DFT results

- RhCu (P-6m2): PET-OMat-S (machine-learned potential) elastic constant C44 49.40 GPa, Poisson's ratio (Hill average) 0.333, longitudinal speed of sound in a polycrystal 5.147 km/s, transverse speed of sound in a polycrystal 2.575 km/s, elastic Debye temperature 363.8 K
- Ag$_{2}$SeTe (R-3m): PET-OMat-S (machine-learned potential) elastic constant C44 30.81 GPa, Poisson's ratio (Hill average) 0.377, longitudinal speed of sound in a polycrystal 3.383 km/s, transverse speed of sound in a polycrystal 1.501 km/s, elastic Debye temperature 177.5 K
- AgNiCu$_{2}$ (P4mm): EAM (force field) elastic constant C44 55.73 GPa, Poisson's ratio (Hill average) 0.381, longitudinal speed of sound in a polycrystal 4.075 km/s, transverse speed of sound in a polycrystal 1.786 km/s, elastic Debye temperature 253.1 K
- CaPb$_{2}$AsBi (P3m1): PET-OMAD-S (machine-learned potential) elastic constant C44 12.88 GPa
- B$_{2}$NAs (P3m1): PET-OMat-S (machine-learned potential) elastic constant C44 107.0 GPa
- AlBNAs (P-6m2): PET-OMat-S+D3(BJ) (machine-learned potential) elastic constant C44 3.30 GPa, Poisson's ratio (Hill average) 0.300
- Ni3Sb (Pm-3m): DFT (PBEsol) elastic constant C44 76.83 GPa, Poisson's ratio (Hill average) 0.336, longitudinal speed of sound in a polycrystal 5.365 km/s, transverse speed of sound in a polycrystal 2.666 km/s, elastic Debye temperature 384.1 K
- GaB4N3P2 (R3m): PET-OMAD-S (machine-learned potential) elastic constant C44 126.9 GPa
- fcc Au: DFT (PBEsol) elastic constant C44 38.22 GPa; vs lab value: C44 42 GPa (fcc, 298 K)
- InGaAs$_{2}$ (P3m1), on the lattice of InGaSb2: PBE+D4 (remark: doubtful) elastic constant C44 20.92 GPa, Poisson's ratio (Hill average) 0.045, longitudinal speed of sound in a polycrystal 3.318 km/s, transverse speed of sound in a polycrystal 2.290 km/s, elastic Debye temperature 233.6 K
- fcc Pd: DFT (PBEsol) elastic constant C44 76.98 GPa, melting point 1774 K, Poisson's ratio (Hill average) 0.381, longitudinal speed of sound in a polycrystal 4.761 km/s, transverse speed of sound in a polycrystal 2.085 km/s, elastic Debye temperature 287.2 K; vs lab value: C44 71.2 GPa (0 K, adiabatic), melting point 1825 K (secondary reference point), Poisson's ratio 0.39 (polycrystal, 295 K), longitudinal speed of sound 4540 m/s (fcc, 293 K), transverse speed of sound 1932 m/s (polycrystal, 293 K), Debye temperature 275 K (fcc, calorimetric, approximate)
- YBi$_{2}$Pb (P4/mmm): PET-OMat-S (machine-learned potential) elastic constant C44 18.20 GPa, Poisson's ratio (Hill average) 0.375, longitudinal speed of sound in a polycrystal 2.581 km/s, transverse speed of sound in a polycrystal 1.155 km/s, elastic Debye temperature 124.3 K